Computed values

r2SCAN+rVV10 gives SrYCuTe2S in Cmcm an effective mass of electrons of 0.47 m_e.

In experiments on Bi2S3 (Pnma), the electron mass is 0.76 m_e (polycrystal, 3.4e+19 carriers per cm³, 295 K). r2SCAN+rVV10 predicts that bismuth(III) sulfide in C2/m has an effective mass of electrons of 0.22 m_e.

r2SCAN+rVV10 gives the yttrium magnesium antimonide YMgSb2 in P4/nmm a volume dependence of the magnetic moment, ∂ln m/∂ln V of -0.01 and a bulk modulus (K) of 59.2 GPa.

DFT-r2SCAN gives the tantalum vanadium boride TaVB in Pnma a G-modulus of 171 GPa, a Young's modulus of 421 GPa, a negative ratio of transverse to axial strain of 0.23, a density of 11.2 g/cm^3, a bulk modulus (K) of 261 GPa and a universal anisotropy factor A_U of 0.14.

DFT-r2SCAN gives Sr2AgSn5 intermetallic in I4mm an interband ε_2 at 3 eV of 9.4 and an interband ε_2 at 5 eV of 5.8.

DFT-r2SCAN predicts that Mg2In8Sn intermetallic in P4/mmm has a formation energy from the elements of 0.0 eV/atom.

DFT-r2SCAN predicts that Sc2Rh4GaGe in P4/mmm has a Sc 3d projected DOS at the Fermi level (states/eV per Sc atom) of 0.31, a Rh 4d projected DOS at the Fermi level (states/eV per Rh atom) of 0.67, a Ga 4s projected DOS at the Fermi level (states/eV per Ga atom) of 0.004, a Ga 4p projected DOS at the Fermi level (states/eV per Ga atom) of 0.30, a Ge 4s projected DOS at the Fermi level (states/eV per Ge atom) of 0.026 and a Ge 4p projected DOS at the Fermi level (states/eV per Ge atom) of 0.52.

DFT-r2SCAN predicts that the silver copper fluoride AgCuF4 in C2/c has a bulk modulus K of 61 GPa.

DFT-r2SCAN gives the calcium rhodium aluminum phosphide Ca2Rh5AlP2 in P4/mbm an optical reflectivity R at 450 nm of 46 %, an optical reflectivity R at 550 nm of 52 %, an optical reflectivity R at 633 nm of 50 % and an optical reflectivity R at 650 nm of 51 %.

DFT-r2SCAN gives the 193Ir Mössbauer spectrum of CoRu5Ir6 in Immm a site-averaged isomer shift δ_IS (rel. to Ir metal) of 0.78 mm/s.

DFT-r2SCAN gives the radium ytterbium tin oxide Ra2YbSnO6 in Fm-3m a 5d-projected electron count per Yb site in the occupied bands of 1.5, a centroid of the occupied Yb 5d PDOS (E_F = 0) of -2.57 eV, a 4f-projected electron count per Yb site in the occupied bands of 12.9, a centroid of the occupied Yb 4f PDOS (E_F = 0) of -2.14 eV, a 5s-projected electron count per Sn site in the occupied bands of 0.7 and a centroid of the occupied Sn 5s PDOS (E_F = 0) of -5.96 eV.

DFT-r2SCAN gives the calcium niobium nitride Ca5NbN5 in Cm a bulk modulus K of 93 GPa.